DFT results

Q: What does DFT-r2SCAN give for IrRh2Zn (space group I-4m2)?
A: The lattice constant a is 3.811 Å, the lattice constant c is 7.554 Å, the density is 14.03 g/cm³, the mean distance to the nearest neighbour is 2.683 Å and the shortest distance between two atoms is 2.683 Å.

Task: estimate the DFT-r2SCAN result for Ti incorporated on the Sn sublattice in stannite Cu2ZnSnSe4 (substituted fraction x = 1/5).
Answer: lattice constant a 5.675 Å, lattice constant c 11.35 Å, mean distance from the doped site to its 4 nearest neighbours 2.433 Å and change in volume per atom -1.079 %

Q: What does DFT-r2SCAN give for Na substituting for Ti in half-Heusler TiPtGe (space group F-43m) (1 in 8)?
A: The lattice constant a is 5.979 Å, the mean distance from the doped site to its 4 nearest neighbours is 2.692 Å and the change in volume per atom is 1.492 %.

In the lab, BaZnSi (P63/mmc) shows a = 4.387, c = 9.683 Å (diffraction).
Task: estimate the DFT-r2SCAN result for BaZnSi (space group P63/mmc).
Answer: lattice constant a 4.350 Å, lattice constant c 9.847 Å, density 4.751 g/cm³, mean distance to the nearest neighbour 2.846 Å and shortest distance between two atoms 2.511 Å

Task: estimate the DFT-r2SCAN result for Hf incorporated on the Nb sublattice (site 3 of 3) in TaNb5Mo6 (space group C2/m) (substituted fraction x = 1/10).
Answer: lattice constant a 7.900 Å, lattice constant b 13.68 Å, lattice constant c 4.561 Å, mean distance from the doped site to its 8 nearest neighbours 2.828 Å and change in volume per atom 0.609 %

Q: What does DFT-r2SCAN give for Mn3FeCo4 (space group P4/mmm)?
A: The lattice constant a is 2.841 Å and the lattice constant c is 11.38 Å.

Task: estimate the DFT-PBEsol result for In incorporated on the Zn sublattice in Pd7ZnSb2As2 (space group C2/m) (substituted fraction x = 1/4).
Answer: lattice constant a 5.448 Å, lattice constant b 5.446 Å, lattice constant c 15.22 Å, mean distance from the doped site to its 12 nearest neighbours 2.791 Å and change in volume per atom 0.749 %

Q: What does DFT-r2SCAN give for Mg6AuZn (space group C2/m)?
A: The lattice constant a is 6.579 Å, the lattice constant b is 6.562 Å and the lattice constant c is 8.033 Å.

Experiment gives YTe2 (P4/nmm) a = 4.291, c = 8.912 Å (Cu2Sb type).
Q: What does DFT-r2SCAN give for YTe2 (space group P4/nmm)?
A: The lattice constant a is 4.450 Å and the lattice constant c is 8.889 Å.

Task: estimate the DFT-r2SCAN result for CuIn2AsS2 (space group I-4m2).
Answer: lattice constant a 4.100 Å and lattice constant c 16.82 Å

Q: What does DFT-HSE06 give for Cs2Rb2OAt2 (space group I4/mmm)?
A: The lattice constant a is 5.784 Å, the lattice constant c is 19.28 Å, the density is 4.492 g/cm³, the mean distance to the nearest neighbour is 3.128 Å and the shortest distance between two atoms is 2.749 Å.

Q: What does DFT-PBEsol give for ordered Ba0.25Ca0.75Al2 (space group P3m1)?
A: The lattice constant a is 5.734 Å and the lattice constant c is 9.239 Å.